AuLa (010) surface (Cmcm), 22.7 Å slab / r2SCAN meta-GGA / work function: 2.74 eV
SnGe (P63/mmc), (10-10) surface, 14.2 Å film / GGA-PBE / work function: 4.31 eV
SiTa₂ (101) surface (I4/mcm), 3.9 Å slab / GGA-PBEsol / work function: 4.20 eV
orthorhombic Ag₃Sn (100) surface, 7.3 Å slab / GGA-PBE / work function: 4.37 eV
La, (0001)-oriented film, ≈9 Å thick, La → Y substitution at the outermost La sites / r2SCAN meta-GGA / work function: 3.34 eV
AsNbP, (100)-oriented film, ≈8-Å-thick layer, indices in the ordered crystal's lattice basis / DFT-LDA (remark: doubtful) / work function: 3.89 eV
Os₂Zr (101̄0) surface (P6₃/mmc), 4.5 Å slab / r2SCAN meta-GGA / work function: 3.88 eV
CNbV (112̄0) surface (P3m1), 4.5 Å slab / r2SCAN meta-GGA / work function: 3.48 eV
TaNbAsP (Imm2), (100) surface, 6.7 Å film / GGA-PBEsol / work function: 4.81 eV
Si₄TaZr (110) surface (F222), 6.4 Å slab / GGA-PBEsol / work function: 4.15 eV
FeSi-type RuSi (P213), (001) surface, 9.3 Å film / r2SCAN meta-GGA / work function: 4.60 eV
AsLiRh₂ (110) surface (Fm3̄m), 8.3 Å slab / DFT-LDA / work function: 4.35 eV
MgRuN2 (R3m), (11-20) surface, 6.5 Å film / GGA-PBEsol / work function: 3.78 eV
C₆Nb₃Ta₂W (100) surface (C2/m), 9.4 Å slab / GGA-PBE / work function: 4.17 eV
1T-Se₂Ti, atomically thin sheet, 1-layer / optB86b-vdW / work function: 5.45 eV
W2MoGe2Si4 (Imm2), (110) surface, 9.3 Å film / r2SCAN meta-GGA / work function: 4.67 eV
Fe, (001) film, about 9 Å thick, with Co for the outermost Fe / GGA-PBE / work function: 4.56 eV
bcc Mo (110) surface, 19.9 Å slab / r2SCAN meta-GGA / work function: 4.58 eV; vs experimental value: work function 4.95 eV ((110) face)
AuGa (010) surface (Pnma), 3.7 Å slab / GGA-PBEsol / work function: 4.61 eV
fluorite-type CoSi2 (Fm-3m), (111) surface, 9.2 Å film / GGA-PBEsol / work function: 5.22 eV; vs experimental value: CoSi2 (Fm-3m): work function 4.4 eV
N₂NbTa (100) surface (Amm2), 7.4 Å slab / GGA-PBE / work function: 4.23 eV
rhombohedral Sb (0001) surface (R3̄m), 11.0 Å slab / GGA-PBE (remark: doubtful) / work function: 4.40 eV; vs experimental value: Sb (rhombohedral, R-3m): work function 4.6 eV
fcc Cu (111) surface, 10.3 Å slab / PW91 / work function: 4.72 eV; vs experimental value: work function 4.9 eV (single crystal, (111) face, photoemission)
NiPtS₂ (R3m), atomically thin sheet, 1-layer / rev-vdW-DF2 (remark: doubtful) / work function: 5.41 eV
MoP4 (C2/c), (001) surface, 11.0 Å film / DFT-LDA / work function: 5.28 eV
TaInPI (P3m1), sheet, 1 layer / DFT-LDA (remark: doubtful) / work function: 3.42 eV
rhombohedral Ni₃S₂ (0001) surface, 4.8 Å slab / GGA-PBE / work function: 5.28 eV
FeLiP (100) surface (P4/nmm), 5.5 Å slab / r2SCAN meta-GGA (remark: doubtful) / work function: 4.38 eV
PtSeTe (P3m1), sheet, 3 layers / GGA-PBEsol (remark: doubtful) / work function: 5.24 eV
Li2IrGa (F-43m), (110) surface, 10.5 Å film / GGA-PBE / work function: 3.81 eV
NbTiO4 (Cmmm), (010) surface, 13.6 Å film / r2SCAN meta-GGA / work function: 4.28 eV
L10 NiPd (110) surface, 7.5 Å slab / GGA-PBEsol / work function: 5.10 eV